GeNbSiZr (space group Pmmm, no. 47) by GGA-PBEsol → ΔEf -0.47 eV atom⁻¹
AlGaPZr6 (space group P-6, no. 174) by MACE-MPA-0 (machine-learned potential) → average volume per atom 19.8 Å^3/atom
gallium(III) sulfide (space group Cm, no. 8), +0.8% uniaxial strain along [001] by r²SCAN → computed Eg^dir 1.915 eV [lab value: unstrained Ga2S3 (monoclinic, Cc): band gap 3.05 eV (single crystal, 300 K, thermoreflectance)]
HfS12Se4TaW6 (space group Imm2, no. 44), at 1 GPa by rev-vdW-DF2 → density of states within about 0.4 eV of the Fermi energy 0.192 states/eV per atom
Ag2CrPt9 (space group P4/mmm, no. 123) by MS1 (remark: doubtful: it includes the strain energy of another functional's geometry) → ΔEf -0.09 eV atom⁻¹
PdNiGe2 (space group P21/m), -1.2% uniaxial strain along [001] by HISS → density of states within about 0.2 eV of the Fermi energy 0.236 states/eV per atom
Fe4ReV (space group F-43m, no. 216), +2% biaxial strain in the (001) plane by GGA-PBEsol → magnetic moment 0.65 μB/atom
Ag3In2 (space group P-3m1, no. 164) by DFT-LDA → ΔEf -0.01 eV atom⁻¹
KUO3 (space group Pm-3m) by SevenNet-l3i5 (machine-learned potential) (remark: without LO-TO splitting) → maximum zone-center phonon frequency (no LO-TO splitting) 390 cm^-1
CoPt7 (space group Fm-3m, no. 225), spins ferromagnetic by GGA-PBEsol (remark: doubtful) → magnetic moment 0.48 μB/atom
I6SnSr2 (space group R-3m, no. 166) by r2SCAN+rVV10 → unit-cell edge length a 4.665 Å, lattice constant c 63.02 Å, density ρ 4.427 g cm⁻³, average nearest-neighbour interatomic distance 3.253 Å
Hf4NbS8Te2 (space group P3m1, no. 156), +2% uniaxial strain along [11-20], other dimensions held by HSE → density of states within about 0.4 eV of the Fermi energy 0.249 states/eV per atom
Bi3NbO7 (space group C2221, no. 20) by r²SCAN → average volume per atom 14.9 Å^3/atom
LaIrFeB2 (space group I-4m2) by MACE-MPA-0 (machine-learned potential) → lowest Γ-point phonon frequency excluding acoustic modes (imaginary reported as negative) 84.22 cm^-1
CaB2F8 (space group P-3m1) by r2SCAN+rVV10 → average volume per atom 11.6 Å^3/atom [lab value: CaB2F8 (Pbca): volume 12.56 Å³/atom (diffraction)]
MnP-type zirconium monotelluride, at 1 GPa by r²SCAN → density of states within about 0.2 eV of the Fermi energy 0.385 states/eV per atom